Compound & Space group & System & Functional & Remark & Result & lab value \\
\hline
TaTiO$_4$ & Cmmm, No. 65 & - & SevenNet-l3i5 (machine-learned potential) & - & average volume per atom 11.5 Å³ per atom & - \\
YSc$_3$AlInN$_6$ & Pmm2, No. 25 & - & DFT-PBEsol & - & ρ$_{calc}$ 5.362 g/cc; avg. NN distance r$_{NN}$ 2.221 angstrom; a-axis lattice constant 3.194 angstrom; cell length b 4.576 angstrom; cell length c 9.526 angstrom; In–neighbour distance averaged over the 6 closest atoms 2.282 angstrom & - \\
NbWSe$_4$ & Cm, No. 8 & - & r2SCAN+D3(BJ) & - & average spacing between adjacent layers 6.386 angstrom & - \\
AlB2-type TiB$_2$ & P6/mmm, No. 191 & - & DFT-PBEsol & - & average volume per atom 8.4 Å³ per atom & volume 8.55 Å³/atom (diffraction) \\
Ta$_2$Mo$_2$SSe$_7$ & P3m1, No. 156 & neutral V$_\text{Mo}$ (site 2 of 2), 36-site supercell, all Δμ = 0 relative to the elemental phases & MACE-MPA-0 (machine-learned potential) & doubtful: it includes the strain energy of another functional's geometry & E$_{form}$ 3.79 eV & - \\
Pt$_2$SSe$_3$ & Pm, No. 6 & two-dimensional (2D) nanosheet, 2L & r2SCAN+D3(BJ) & doubtful & E$_{vac}$ − E$_{CBM}$ 4.97 eV & - \\
WAs$_2$ (100) surface & C2/m, No. 12 & 16.0 Å thick layer & DFT-PBE & - & WF 4.61 eV & - \\
lautite (CuAsS) & - & (001) surface, 5.4 Å thick layer & DFT-PBEsol & - & specific surface energy 0.95 J/m^2 & - \\
Al$_5$PAs$_4$ & R3m, No. 160 & - & DFT-PBEsol & - & directional harmonic mean hole mass ⟨1/m$_h$*⟩⁻¹ 0.263 m_e; Hill-averaged shear modulus G$_H$ 40.57 GPa; E$_{Hill}$ 103.1 GPa; elastic modulus C$_{11}$ 137.0 GPa; elastic modulus C$_{12}$ 48.20 GPa & - \\
MoPt$_2$ (010) surface & Immm, No. 71 & 7.9 Å thick layer & EAM (force field) & - & specific surface energy 2.18 J/m^2 & - \\
r-BN & R3m, No. 160 & two-dimensional (2D) nanosheet, 2L & r2SCAN+rVV10 & - & conduction-band effective mass 0.49 m_e & - \\
In$_3$Ga$_2$As$_5$ & Cm, No. 8 & - & PET-OMAD-S (machine-learned potential) & without LO-TO splitting & ω$_{max}$(Γ) 246 cm⁻¹ & In0.6Ga0.4As (alloy, F-43m): highest zone-centre phonon 255 cm⁻¹ (far-infrared reflectivity) \\
InN & F-43m & (110) surface, 3.5 Å film & DFT-PBEsol & - & IP 5.49 eV & - \\
TiGe$_3$O$_8$ & Imm2, No. 44 & - & DFT (LDA) & doubtful: the cell and its end members may not have kept one structure & mixing enthalpy with respect to I4/mmm TiO$_2$ and I4/mmm GeO$_2$ -2.986 meV per atom & - \\
Ge$_3$Si$_4$ & Cm, No. 8 & neutral Si$_\text{Ge}$ (site 3 of 6), 42-atom supercell, Si-rich conditions & DFT (LDA) & - & E$_{form}$ 0.01 eV & - \\
Bi3SbSe3Te3 & - & Ti substituting for Bi (site 1 of 3) in a sheet, 1 in 6 & DFT-PBEsol & doubtful & WF 4.69 eV & - \\
TaNbAsP (100) surface & Imm2, No. 44 & 10.0 Å thick layer & DFT (LDA) & - & WF 4.86 eV & - \\
ZrSe$_2$ (100) surface & Pca2$_1$, No. 29 & 10.0 Å thick layer & DFT-PBEsol & - & IP 4.11 eV & ZrSe2 (P-3m1): ionisation energy 6.12 eV (single crystal, (001) face, photoemission) \\
WMoTe$_4$ & P-6m2, No. 187 & neutral V$_\text{Te}$ (next to 3 Mo), supercell of 24 atoms & optB88-vdW & - & theoretical electronic gap between occupied and empty levels 0.130 eV & - \\
ZrCuSiAs & P4/nmm, No. 129 & - & DFT-PBEsol & - & density of states N(E) averaged over approximately E$_F$ ± 0.4 eV 0.208 states/eV per atom & - \\
Ni2Pt2GeSi3 & Pm & - & optB88-vdW & doubtful: it includes the strain energy of another functional's geometry & formation energy from the elements -0.46 eV per atom & - \\
Y2ScInN4 & I-4m2 & Si substituting for N (next to 1 In, 2 Sc and 3 Y), 1 in 16 & r2SCAN0 & - & theoretical maximum gap around the Fermi energy 0.558 eV; theoretical electronic gap between occupied and empty levels 0.000 eV & - \\
ScIr3 & - & (111) film, about 9 Å thick & rev-vdW-DF2 & - & WF 4.89 eV & - \\
In$_2$GaP$_3$ & Cmc2$_1$, No. 36 & - & DFT (LDA) & - & empirically predicted hardness H$_V$ 5.961 GPa; polycrystalline longitudinal sound velocity 5.233 km s⁻¹; aggregate shear-wave velocity V$_S$ 2.893 km s⁻¹; Debye characteristic temperature from elastic data 337.4 K & - \\
Nb3MoCN2 & I4mm & neutral Nb vacancy (5-fold site), 35-atom cell & DFT-r2SCAN & - & density of states N(E) averaged over approximately E$_F$ ± 0.4 eV 0.492 states/eV per atom & - \\
anatase HfO2 & I41/amd & (100) surface, 6.0 Å film & DFT-PBEsol & - & specific surface energy 1.19 J/m^2 & - \\
Ag$_2$NiSn (100) surface & Pmn2$_1$, No. 31 & 4.6 Å thick layer & DFT-r2SCAN & - & WF 4.33 eV & - \\
Ge2SnN4 & R3m & - & DFT-PBE & - & formation energy from the elements 0.21 eV per atom & - \\
NbWMoC$_3$ (010) surface & Amm2, No. 38 & 4.4 Å thick layer & DFT-PBE & - & specific surface energy 3.13 J/m^2 & - \\
scheelite-type NaReO$_4$ (001) surface & - & 11.5 Å thick layer & DFT-r2SCAN & - & IP 8.41 eV & - \\
SnSi$_4$C$_5$ & R3m, No. 160 & neutral H$_\text{i}$, supercell of 30 atoms & DFT-PBE & - & maximum atomic displacement in the host lattice 0.195 angstrom & - \\
NbSiC$_2$ (11-20) surface & R3m, No. 160 & 9.6 Å thick layer & PET-OMat-S (machine-learned potential) & - & specific surface energy 1.70 J/m^2 & - \\